First-principles data

In4TeSeS2 (space group P3m1) was studied in r²SCAN+D4, where its atomic volume equals 29.7 Å³/atom. Zr4AgCu (space group C2/m) (+2.25% biaxial strain in the (010) plane) was studied in DFT (r2SCAN), where its atomic volume equals 20.9 Å³/atom. hexagonal close-packed Al was studied in DFT (PBEsol), where its theoretical density equals 2.748 g/cm³, its average nearest-neighbour interatomic distance equals 2.825 Å, its unit cell dimension a equals 2.825 Å, its c-axis lattice parameter equals 4.721 Å and its average distance from the Al site to its 12 nearest neighbors equals 2.847 Å. Experiment gives Al (fcc, Fm-3m) a density of 2.71 g/cm³ (293 K). Within GFN1-xTB (tight binding), rock-salt InN (space group Fm-3m) (+1.6% uniaxial strain along [001]) (remark: without LO-TO splitting) is found to have a highest Γ-point phonon frequency of 265 1/cm. Experiment gives InN (F-43m) a highest zone-centre phonon of 457 cm⁻¹ (film, Raman scattering). L11 CoPt (spins ferromagnetic) was studied in DFT (PBEsol), where its atomic volume equals 13.0 Å³/atom. Experiment gives CoPt (P4/mmm) a volume of 13.34 Å³/atom (diffraction). Ir2PtNi (space group P3m1) was studied in DFT (r2SCAN), where its near-Fermi-level density of states (DOS, window half-width ≈ 0.2 eV) equals 1.362 states/eV per atom and its mean carrier speed at the Fermi energy equals 3.377 10⁵ m/s. ZnTe (+2.25% biaxial strain in the (001) plane) was studied in MACE-MPA-0 (machine-learned potential), where its energy difference ΔE with respect to the unstrained lattice equals 4.952 meV/atom and its average in-plane stress (tensile positive) equals 1.159 GPa. Within GW (G₀W₀@LDA), antifluorite K2Te (at 2 GPa) is found to have a theoretical energy gap of 3.83 eV. α-SrMnO3 (space group P63/mmc) (+2.4% uniaxial strain along [1-100], other dimensions held) was studied in CHGNet 0.3.0 (machine-learned potential) (remark: not the ground state), where its energy difference ΔE with respect to the unstrained lattice equals 3.164 meV/atom and its uniaxial stress (tension positive) equals 3.366 GPa. FeZrO3 (space group R3c) was studied in hybrid DFT (HSE06), where its magnetization M equals 0.00 μB per atom. SiGe (space group P3m1) (at 2 GPa) was studied in DFT (PBEsol), where its lowest zone-center optical phonon frequency (negative if imaginary) equals 52.04 1/cm. Within DFT (PBEsol), Sn2WO5 (space group C2/m) is found to have a hole effective mass mh* harmonically averaged over directions of 1.766 mₑ. Within DFT (PBE), CoCu (space group P-6m2) is found to have an ωp (basal plane) of 6.748 eV, an intraband plasma frequency ωp (E ∥ c) of 5.568 eV, a (ρλ)_avg over directions of 6.627 10⁻¹⁶ Ω m², a ρ0λ within the basal plane of 5.747 10⁻¹⁶ Ω m², a bulk resistivity × MFP, c direction of 9.551 10⁻¹⁶ Ω m² and a Hill-averaged Poisson ratio of 0.329. TaNb5As2P4 (space group Imm2) (-0.5% biaxial strain in the (001) plane) was studied in DFT (PBEsol), where its unit cell dimension a equals 3.337 Å, its cell parameter along the b axis equals 3.341 Å, its c-axis lattice parameter equals 34.40 Å, its theoretical density equals 7.961 g/cm³, its average nearest-neighbour interatomic distance equals 2.527 Å and its minimum first-shell distance around Nb equals 2.508 Å. GaSb (-2.4% uniaxial strain along [001]) was studied in PET-OMAD-S+D3(BJ) (machine-learned potential), where its energy difference ΔE with respect to the unstrained lattice equals 2.154 meV/atom and its uniaxial stress (tension positive) equals -1.020 GPa. InGaAl2O6 (space group R3) (-3% biaxial strain in the (10-10) plane, other dimensions held) was studied in DFT (PBE), where its electron effective mass equals 0.31 mₑ.